Computed values

Formula; Space group; Case; Theory; Remark; Result; measured
Ge6 Si5 Sn1; #156; -; DFT-PBEsol; -; "cell length a 3.962 Å; lattice constant c 19.69 Å; theoretical density 4.310 g/cm³; mean nearest-neighbour distance 2.421 Å; d_min(Sn–first shell) 2.538 Å; distance from Sn to its farthest first-shell neighbor 2.635 Å"; -
Ge1 Mo1 Si5 W2; #8; +1.5% biaxial strain in the (001) plane; PET-OMAD-S (machine-learned potential); -; "strain energy 8.447 meV/atom; direction-averaged in-plane stress σip (positive for tension) 6.462 GPa"; -
Cu1 Ni1; #187; -; LDA (VWN); -; ⟨vF⟩ 3.491 10⁵ m/s; -
Na2 Nb4 O11; #12; -; DFT-PBEsol; without LO-TO splitting; highest-frequency Γ mode without LO–TO splitting 942 1/cm; -
Fe1 Nd1 Si1; #129; -; MACE-MPA-0 (machine-learned potential); -; average volume per atom 19.4 Å3/atom; -
BN; P63/mmc; +0.5% biaxial strain in the (0001) plane; rVV10; without LO-TO splitting; highest-frequency Γ mode without LO–TO splitting 1302 1/cm; unstrained BN (hexagonal, AA' stacking, P63/mmc): highest zone-centre phonon = 1366 cm⁻¹ (Raman spectroscopy)
BaSnTi2O6; Amm2; -; DFT (r2SCAN); -; theoretical direct band gap 2.218 eV; -
Cr2SiO4; Fddd; +3% uniaxial strain along [001]; PBE+U; -; total magnetic moment per atom 0.00 Bohr magnetons per atom; -
Ge1 Se1 Sn1 Te1; -; isolated sheet, +1.6% uniaxial strain along a shortest lattice vector, other dimensions held; rev-vdW-DF2; -; "strain energy 1.315 meV/atom; σ2D (uniaxial, tensile positive) 1.199 N/m"; -
Cu2 Pb2 Th1; #129; -; r²SCAN+SOC; -; average volume per atom 22.1 Å3/atom; -
ZrNb2MoN4; P-3m1; -2% biaxial strain in the (11-20) plane; DFT-PBEsol; -; εzz (z normal to the (11-20) plane) 1.828 %; -
Al1 Co1; #198; +1.5% biaxial strain in the (111) plane; DFT-PBEsol; -; average volume per atom 11.9 Å3/atom; -
Ni3 Pd1 Si2 Sn2; #6; -1% biaxial strain in the (001) plane; PET-OMAD-S (machine-learned potential); -; "strain energy 1.521 meV/atom; direction-averaged in-plane stress σip (positive for tension) -1.601 GPa"; -
Fe2 Mn1; #69; +1.5% shear strain between [001] and [100]; DFT-PBE; -; total magnetic moment per atom 1.72 Bohr magnetons per atom; -
Ge1 Hf1 O8 Sn2; #47; +1.6% biaxial strain in the (100) plane; DFT (r2SCAN); -; "strain energy 6.226 meV/atom; direction-averaged in-plane stress σip (positive for tension) 5.525 GPa"; -
SnCdSeTe; Pmm2; -; PET-MAD-S 1.6 (machine-learned potential); -; average volume per atom 29.6 Å3/atom; -
ordered Mg0.5Zn0.5Se; #166; at 1 GPa; DFT-PBE; -; average volume per atom 19.9 Å3/atom; -
S2 Zr1; -; isolated sheet; DFT-PBEsol; -; electron affinity χ 5.34 eV; -
Ge1 O8 Sn1 Ti2; #47; +1.6% uniaxial strain along [001]; DFT-PBE; -; hole effective mass (harmonic mean over directions) 1.706 mₑ; -
N6 Nb3 Ta2 V1; #156; P3m1 order with 5% unlike pairs; PET-OMat-S (machine-learned potential); -; energy measured from that of the P3m1 ordering with an unlike-pair fraction of 10% 1.365 meV/atom; -
C40 CrSi2; -; +1.2% uniaxial strain along [0001]; DFT (r2SCAN); -; me* 0.88 mₑ; unstrained CrSi2 (C40, P6222): electron mass = 20.2 m_e (density-of-states)
As1 Ga1 In2 N2; #156; +1% uniaxial strain along [0001]; PET-OMAD-S (machine-learned potential); -; average volume per atom 17.7 Å3/atom; -
hcp Mg; #194; -1.6% biaxial strain in the (11-20) plane; vdW-DF-cx; -; frequency of the lowest Γ-point optical mode (negative values denote imaginary frequencies) 130.1 1/cm; -
Ge1 S1 Se1; -; isolated sheet; DFT (LDA); -; "mean nearest-neighbour distance 2.446 Å; thickness between the outermost atoms 2.895 Å; cell length a 3.448 Å; Ge-site bond length averaged over the 6 nearest neighbours 2.462 Å"; -